Simulation summary

When wurtzite mercury telluride is calculated with r²SCAN, the volume is 36 Å³/atom. As measured, HgTe (F-43m) has a volume of 33.85 Å³/atom (diffraction).
When PbFCl (space group P63/mmc) (+0.5% uniaxial strain parallel to [0001]) is calculated with GGA-PBE, the volume is 22 Å³/atom. When unstrained PbFCl (P4/nmm) is measured, the volume is 20.31 Å³/atom (diffraction).
When Na2Hg (space group I4/mcm) is calculated with revPBE, the volume is 29 Å³/atom.
We ran PET-OMAD-S (machine-learned potential) on ScInGaN3 (space group Cm) ((100)-plane biaxial strain: -1.6%) and found that its volume is 13 Å³/atom.
When Cd2HgS3 (space group P3m1) ((0001)-plane biaxial strain: -1%) is calculated with PET-OMAD-S (machine-learned potential), the volume is 25 Å³/atom.
We ran GGA-PBEsol on ScGaGeSiO7 (space group P1) ((001)-plane biaxial strain: -1%) and found that its volume is 11 Å³/atom.
We ran PET-OMat-S (machine-learned potential) on Ba2SrCaTi4O12 (space group I4/mmm) ((110)-plane biaxial strain: -2%) and found that its volume is 12 Å³/atom.
When WMo2N3 (space group Cmc21) (P = 7.5 GPa) is calculated with GGA-PBEsol, the volume is 10 Å³/atom.
When Pb2HfTiO6 (space group Pmm2) is calculated with r²SCAN, the volume is 14 Å³/atom.
When Ta3NbO10 (space group Pm) is calculated with GGA-PBEsol, the volume is 14 Å³/atom.
We ran MACE-MPA-0 (machine-learned potential) on FeCoNi (space group I4mm) (P = 4 GPa) and found that its volume is 11 Å³/atom.
We ran LDA on MoTiIrAl6 (space group P2) (P = 7.5 GPa) and found that its volume is 14 Å³/atom.
We ran r²SCAN on MgCdZnO3 (space group P21) ((001)-plane biaxial strain: -3%) and found that its volume is 13 Å³/atom.
We ran GGA-PBEsol on YSc2InN4 (space group I4/mmm) and found that its volume is 12 Å³/atom.
When HfZrN2 (space group P4/nmm) ((001)-plane biaxial strain: +2%) is calculated with SevenNet-0 (machine-learned potential), the volume is 12 Å³/atom.
We ran GGA-PBEsol on Pt2Mo-type VNi2 (space group Immm) and found that its volume is 11 Å³/atom. Experimentally, it has a volume of 11.57 Å³/atom (diffraction).